DFT results

DFT-PBE gives substitutional Se on the As site (next to 6 Ba and 3 Na) in hexagonal Ba₂LiNaAs₂ [P6̄2m] (site fraction 1/12) a cell length a of 8.031 Å, a lattice parameter c of 9.497 Å, an average distance from the impurity site to the 9 nearest atoms of 3.371 Å and a relative change in mean atomic volume of -0.064 %.
DFT-PBEsol gives hexagonal CrTaN₂ [P6̄m2] a cell length a of 2.837 Å, a lattice parameter c of 5.409 Å, a crystal density of 11.49 g/cc, an avg. NN distance r_NN of 2.099 Å and a mean bond length at the Cr site for 6-fold coordination of 2.073 Å.
DFT-PBEsol predicts that substitutional Pd on the Ag site in L12-ordered Au₃Ag (site fraction 1/8) has a cell length a of 4.068 Å, an average distance from the impurity site to the 12 nearest atoms of 2.863 Å and a relative change in mean atomic volume of -0.418 %.
DFT-PBEsol predicts that chalcopyrite GaAgS₂ [I4̄2d] has a cell length a of 5.668 Å. As measured, it has a = 5.755 Å.
DFT-PBE predicts that Sn substituting for Zr (site 1 of 2) in HfZr4N5 [R-3m] (8.33% Sn) has a cell length a of 3.252 Å, a lattice parameter c of 40.24 Å, an average distance from the impurity site to the 6 nearest atoms of 2.414 Å and a relative change in mean atomic volume of 1.959 %.
DFT-PBEsol gives AgAl3 [C2/m] a cell length a of 4.993 Å, a length of lattice vector b of 2.894 Å and a lattice parameter c of 9.158 Å.
DFT-PBE gives monoclinic ordered Sn₀.₂₅Si₀.₇₅O₂ [P2/m] a cell length a of 4.352 Å, a length of lattice vector b of 2.833 Å, a lattice parameter c of 8.854 Å and a conventional unit cell angle β of 90.35 degrees.
PBE+D3(BJ) predicts that substitutional Cu on the Hg site (next to 4 Br) in tetragonal HgBrI [P4̄m2] (site fraction 1/8) has a cell length a of 4.261 Å, a lattice parameter c of 11.69 Å, an average distance from the impurity site to the 4 nearest atoms of 2.437 Å and a relative change in mean atomic volume of -3.370 %.
DFT-PBEsol predicts that trigonal Si₂CGe [P3m1] has a cell length a of 3.375 Å and a lattice parameter c of 17.97 Å.
DFT-r2SCAN predicts that melilite-type ZnBa₂Ge₂O₇ has a cell length a of 8.372 Å and a lattice parameter c of 5.573 Å.
DFT-PBEsol predicts that trigonal Zn₂SrP₂ [P3̄m1] has a cell length a of 4.042 Å and a lattice parameter c of 7.008 Å. As measured, it has a = 4.1 Å (powder, Guinier X-ray diffraction).
DFT-PBE gives cubic SnAgLi₂ [Fm3̄m] a cell length a of 6.538 Å. In experiments on SnAgLi2 (Fm-3m), a = 6.565 Å (diffraction).
PBE+D3(BJ) predicts that trigonal WSSe [P3̄m1] has a cell length a of 3.214 Å, a lattice parameter c of 12.46 Å, a crystal density of 8.787 g/cc, an avg. NN distance r_NN of 2.452 Å and an average layer spacing d_avg of 6.229 Å.
DFT-PBEsol gives rock-salt BaSe [Fm-3m] a cell length a of 6.565 Å, a crystal density of 5.077 g/cc, an avg. NN distance r_NN of 3.283 Å and a shortest interatomic distance d_min of 3.283 Å. Measurements on it find a = 6.6 Å and a density of 5.02 g/cm³ (B1).
DFT-PBEsol predicts that substitutional Hf on the Ti site in rhombohedral Al₂VTiO₆ [R3̄] (site fraction 1/4) has a cell length a of 4.969 Å, a lattice parameter c of 14.34 Å, an average distance from the impurity site to the 6 nearest atoms of 2.061 Å and a relative change in mean atomic volume of 1.958 %.
DFT-r2SCAN gives cubic Cu₅Lu [F4̄3m] a cell length a of 6.904 Å. In experiments on it, a = 6.97 Å (powder).
DFT-PBE predicts that orthorhombic ordered Sc₀.₇₅Al₀.₂₅N [Pmmm] has a cell length a of 3.119 Å, a length of lattice vector b of 4.468 Å, a lattice parameter c of 6.229 Å, a crystal density of 4.168 g/cc, an avg. NN distance r_NN of 2.176 Å and a mean bond length at the Sc site for 6-fold coordination of 2.230 Å.
DFT-PBE gives substitutional Fe on the Ga site in trigonal GaAs [P3m1] (site fraction 1/18) a cell length a of 4.061 Å, a lattice parameter c of 6.683 Å, an average distance from the impurity site to the 4 nearest atoms of 2.421 Å and a relative change in mean atomic volume of -0.446 %.
DFT-PBEsol predicts that cubic Fe₂AlSi [Fm3̄m] has a cell length a of 5.573 Å, a crystal density of 6.400 g/cc, an avg. NN distance r_NN of 2.413 Å and a shortest interatomic distance d_min of 2.413 Å.
DFT-PBEsol gives cubic SnF₂ [Fm3̄m] a cell length a of 5.796 Å, a crystal density of 5.345 g/cc, an avg. NN distance r_NN of 2.510 Å and a mean bond length at the Sn site for 8-fold coordination of 2.510 Å. In experiments on SnF2 (monoclinic, C2/c), the density is 4.8749 g/cm³ (single crystal, 293 K, buoyancy).
DFT-PBE predicts that scheelite-type MoPbO₄ has a cell length a of 5.509 Å, a lattice parameter c of 12.31 Å, a crystal density of 6.525 g/cc, an avg. NN distance r_NN of 1.932 Å and a shortest interatomic distance d_min of 1.786 Å. In the lab, MoPbO4 (I41/a) shows a = 5.435, c = 12.11 Å (wulfenite) and a density of 6.75 g/cm³.
DFT-PBE predicts that substitutional In on the Ge site in monoclinic GeSi₂O₆ [C2] (site fraction 1/4) has a cell length a of 9.066 Å, a length of lattice vector b of 4.987 Å, a lattice parameter c of 5.632 Å, an average distance from the impurity site to the 4 nearest atoms of 2.029 Å and a relative change in mean atomic volume of 3.760 %.
DFT-PBEsol predicts that trigonal AlSc₂N₃ [P3̄m1] has a cell length a of 3.078 Å and a lattice parameter c of 7.485 Å.
DFT-PBE gives trigonal ordered InP₀.₅As₀.₅ [P3m1] a cell length a of 4.284 Å, a lattice parameter c of 7.044 Å, a crystal density of 4.975 g/cc, an avg. NN distance r_NN of 2.610 Å and a mean bond length at the In site for 4-fold coordination of 2.630 Å.
rev-vdW-DF2 gives rhombohedral GeSb₂SeTe₃ [R3m] a cell length a of 4.215 Å, a lattice parameter c of 40.50 Å, a crystal density of 6.218 g/cc, an avg. NN distance r_NN of 2.944 Å and an average layer spacing d_avg of 13.50 Å.
DFT-PBE predicts that cubic ordered InAs₀.₇₅P₀.₂₅ [P4̄3m] has a cell length a of 6.129 Å.
DFT-PBEsol gives monoclinic ordered In₀.₈Al₀.₂N [C2/m] a cell length a of 10.66 Å, a length of lattice vector b of 3.200 Å, a lattice parameter c of 7.886 Å, a crystal density of 7.893 g/cc, an avg. NN distance r_NN of 2.203 Å and a conventional unit cell angle β of 119.5 degrees.
DFT-r2SCAN predicts that substitutional Cd on the Zn site (next to 4 S) in tetragonal ordered ZnS₀.₅Se₀.₅ [P4̄m2] (site fraction 1/16) has a cell length a of 3.934 Å, a lattice parameter c of 11.09 Å, an average distance from the impurity site to the 4 nearest atoms of 2.518 Å and a relative change in mean atomic volume of 1.644 %.
DFT-r2SCAN gives substitutional Ga on the Li site in tetragonal LiSb [P4/mmm] (site fraction 1/16) a cell length a of 3.180 Å, a lattice parameter c of 4.299 Å, an average distance from the impurity site to the 12 nearest atoms of 3.155 Å and a relative change in mean atomic volume of 1.327 %.
DFT-r2SCAN predicts that rhombohedral ordered In₀.₅Al₀.₅P [R3m] has a cell length a of 4.021 Å, a lattice parameter c of 39.52 Å, a crystal density of 3.668 g/cc, an avg. NN distance r_NN of 2.427 Å and a shortest interatomic distance d_min of 2.356 Å.
DFT (LDA) gives a slab cut parallel to the (100) plane of SrSi (~9 Å thick) a cell length a of 3.968 Å, a length of lattice vector b of 11.15 Å, an avg. NN distance r_NN of 2.783 Å and a z_max − z_min of the atomic positions of 7.297 Å.
r2SCAN+D3(BJ) gives monoclinic SnTiSSe₃ [Pm] a cell length a of 6.026 Å, a length of lattice vector b of 3.639 Å, a lattice parameter c of 6.454 Å and a conventional unit cell angle β of 90.71 degrees.